According to HSE06, tetragonal perovskite PbTiO$_{3}$ has a calculated min. direct gap of 3.906 eV.
At the MACE-MPA-0 (machine-learned potential) level, LiBiHf$_{2}$O$_{6}$ (space group No. 146) shows a lowest zone-centre optic mode frequency (negative when imaginary) of 61.33 cm^-1.
According to PET-OMAD-S (machine-learned potential), In$_{2}$AlAs$_{3}$ (space group No. 9) (-2% biaxial strain in the (010) plane) has a strain energy per atom of 7.134 meV per atom and an average in-plane stress (σ$_{xx}$ + σ$_{yy}$)/2 (tensile > 0) of -2.194 GPa.
At the PBE level, W$_{2}$ReO$_{9}$ (space group No. 65) (-0.75% uniaxial strain along [100]) (remark: doubtful) shows a density of states N(E) averaged over approximately E$_{F}$ ± 0.4 eV of 0.154 states/eV per atom.
According to PBEsol, CoCO3 (space group R-3c) (-1.5% uniaxial strain along [0001]) has a net spin moment of 0.00 μB/atom.
According to PBE, GaGe (space group No. 216) has a density of states N(E) averaged over approximately E$_{F}$ ± 0.2 eV of 0.578 states/eV per atom and a mean Fermi speed of 7.636 10⁵ m/s.
At the PET-OMat-S (machine-learned potential) level, Zr$_{2}$Nb$_{2}$WC$_{5}$ (space group No. 166) (remark: without LO-TO splitting) shows a top zone-centre optical mode of 640 cm^-1.
At the HSE06 level, TiGe$_{2}$O$_{6}$ (space group No. 21) shows a calculated min. direct gap of 6.003 eV.
According to RPBE, Ba$_{2}$ZrSnO$_{6}$ (space group No. 225) (+2% biaxial strain in the (001) plane) has a calculated min. direct gap of 3.366 eV. Measurements on unstrained BaZr0.5Sn0.5O3 (alloy, Pm-3m) find a band gap of 4.2 eV (UV-vis diffuse reflectance at room temperature).
According to LDA, ScPbPBr$_{2}$ (space group No. 187) (remark: without LO-TO splitting) has a top zone-centre optical mode of 406 cm^-1.
At the PET-MAD-S 1.6 (machine-learned potential) level, TiAl$_{3}$N$_{4}$ (space group No. 215) shows a Hill-averaged shear modulus G$_{H}$ of 118.5 GPa, a Hill-averaged Young's modulus of 296.7 GPa, an elastic constant C$_{11}$ of 304.6 GPa, an elastic constant C$_{12}$ of 146.6 GPa and an elastic constant C$_{44}$ of 155.5 GPa.
At the PBE+D3(BJ) level, PbSiN2 (space group R3m) (remark: doubtful: the cell is unstable against strain in DFT) shows an elastic constant C$_{11}$ of 258.8 GPa, an elastic constant C$_{12}$ of 81.69 GPa, an elastic constant C$_{13}$ of 4.18 GPa, an elastic constant C$_{33}$ of 61.67 GPa and an elastic constant C$_{44}$ of -10.06 GPa.
At the MACE-MPA-0 (machine-learned potential) level, Fe$_{4}$Pt$_{5}$Ni$_{7}$ (space group No. 115) shows a bulk modulus of 214 GPa.
At the vdW-DF-cx level, NbSnTe$_{4}$ (space group No. 156) (+1.5% biaxial strain in the (0001) plane) shows a density of states N(E) averaged over approximately E$_{F}$ ± 0.2 eV of 0.861 states/eV per atom.
At the LDA level, HfTi$_{5}$N$_{6}$ (space group No. 12) shows a cell volume per atom of 9.5 Å³/atom.
According to revPBE, CoVS$_{4}$ (space group No. 65) (remark: doubtful: it includes the strain energy of another functional's geometry) has an E$_{form}$ of -0.28 eV atom⁻¹.
According to PBEsol, Ge3Si3N8 (space group R3) (+2% biaxial strain in the (10-10) plane) has a calculated electronic band gap of 2.61 eV.
According to EAM (force field), Zr$_{2}$Al (space group No. 140) has a cell volume per atom of 21.4 Å³/atom.
According to LDA, Ge4S2SeTe (space group Pm) (-1% biaxial strain in the (001) plane) (remark: doubtful) has a conduction-band effective mass of 0.33 m_e.
According to PBE+U, Ca$_{2}$FeB$_{2}$O$_{6}$ (space group No. 14) has an E$_{form}$ of -2.92 eV atom⁻¹.
At the PBE level, wurtzite ZnO (+2% uniaxial strain along [0001]) (remark: doubtful) shows a mean electronic dielectric constant ε$_{∞}$ of 5.730. As measured, unstrained ZnO (wurtzite, P63mc) has an electronic permittivity of 3.7 (298 K).
At the GLLB-SC level, Hf2Pt2S7Se (space group Cm) (on the lattice of Hf2Sn2S7Se) shows a calculated min. direct gap of 1.570 eV.
According to PBEsol, CdZn$_{2}$SeTe$_{2}$ (space group No. 8) (remark: without LO-TO splitting) has a top zone-centre optical mode of 208 cm^-1.
According to MACE-MPA-0 (machine-learned potential), cubic ZrN (+1.5% uniaxial strain along [001], other dimensions held) has a lowest zone-centre optic mode frequency (negative when imaginary) of 385.4 cm^-1.